Calculated properties

PBE+D3(BJ) run on AsSc3SeTe5 [Cm, monoclinic] finished: mean Sc-site bond distance (CN = 5) = 2.914 Å
GGA-PBEsol run on Au4In7Sb [Amm2] finished: ΔE_f = -0.2 eV/atom
GGA-PBEsol run on rutile-type WO2, +2.4% biaxial strain in the (001) plane (remark: doubtful) finished: density of states N(E) averaged over approximately E_F ± 0.2 eV = 0.230 states/eV per atom, energy relative to the unstrained structure = 26.33 meV atom⁻¹
GGA-PBEsol run on K4PtNiH4 [P4/mmm, tetragonal], -3% uniaxial strain along [110], other dimensions held finished: lowest zone-center optical phonon frequency (negative if imaginary) = 31.72 cm-1
GGA-PBE run on SnSi3CGe3 [Cm, monoclinic], -1.5% uniaxial strain along [010] finished: energy relative to the unstrained structure = 1.110 meV atom⁻¹, applied uniaxial stress (σ > 0 for tension) = -1.184 GPa
GLLB-SC run on RuSbS [P21/c], +1.5% uniaxial strain along [010], other dimensions held finished: calculated E_g (direct) = 1.513 eV
MACE-MPA-0 (machine-learned potential) run on SnPbGe2 [R3m, rhombohedral], -0.5% uniaxial strain along [0001] finished: atomic volume = 30 Å³ per atom
PBE+D3(BJ) run on ordered MoS1.5Se0.5 [P3m1, trigonal], +2.4% uniaxial strain along [1-100] finished: harmonic mean of the directional hole effective masses = 0.721 m_e, energy relative to the unstrained structure = 6.104 meV atom⁻¹, applied uniaxial stress (σ > 0 for tension) = 4.642 GPa
GGA-PBEsol run on NbH [I4/mmm], -1.5% biaxial strain in the (001) plane finished: lowest zone-center optical phonon frequency (negative if imaginary) = 493.6 cm-1
HSE06@PBE run on GeSe, two-dimensional crystal, +3% biaxial strain in its plane finished: calculated electronic band gap = 1.5 eV
PET-MAD-S 1.6 (machine-learned potential) run on ordered NiGe0.5Si0.5 [P2_1/m, monoclinic], at 6 GPa finished: atomic volume = 12 Å³ per atom
TPSS run on WC-type TaC (remark: doubtful: it includes the strain energy of another functional's geometry) finished: ΔE_f = -0.3 eV/atom; vs experiment: TaC (Fm-3m): formation enthalpy -144.1 kJ/mol (compiled thermochemical value)
GGA-PBEsol run on Zr4PtZn [C2/m] finished: shortest bond length from Zn to its first coordination sphere = 2.876 Å, longest Zn bond length in the first coordination shell = 2.883 Å
RPBE+U run on CrOCl, two-dimensional crystal finished: electron affinity = 5.2 eV
GGA-PBE run on Bi2Te3, two-dimensional crystal finished: lowest zone-center optical phonon frequency (negative if imaginary) = 37.64 cm-1
GGA-PBE run on AlSb [F-43m, cubic], -1% uniaxial strain along [111] (remark: without LO-TO splitting) finished: highest phonon wavenumber at q = 0 (without LO–TO splitting) = 309 cm-1; vs experiment: unstrained AlSb (F-43m): highest zone-centre phonon 319 cm⁻¹ (infrared reststrahlen reflectivity)
MACE-MPA-0 (machine-learned potential) run on Li2HCl [R-3m, rhombohedral], +1% uniaxial strain along [1-100] finished: energy relative to the unstrained structure = 0.100 meV atom⁻¹, applied uniaxial stress (σ > 0 for tension) = 0.221 GPa
SCAN run on Re3S4Se2, sheet (remark: doubtful) finished: work function Φ = 4.2 eV
GGA-PBE run on zinc-blende SiGe [F-43m] (remark: without LO-TO splitting) finished: highest phonon wavenumber at q = 0 (without LO–TO splitting) = 401 cm-1; vs experiment: Si0.5Ge0.5 (diamond-type random alloy, Fd-3m): highest zone-centre phonon 490 cm⁻¹ (film, 300 K, Raman scattering)
SevenNet-l3i5 (machine-learned potential) run on TaWC2 [P4/mmm, tetragonal] finished: atomic volume = 11 Å³ per atom
GGA-PBEsol run on LaLi2InO4 [C2/m], at 10 GPa finished: atomic volume = 11 Å³ per atom
PET-MAD-S 1.6 (machine-learned potential) run on TiZr5N6 [C2/m, monoclinic] finished: bulk elastic modulus = 213 GPa
PBE+U run on Pb2CaFeO4 [Pmmm, orthorhombic] finished: calculated electronic band gap = 0.0 eV
LDA run on ordered Mg0.5Zn0.5HfO3 [R3, rhombohedral] finished: static ε_r = 16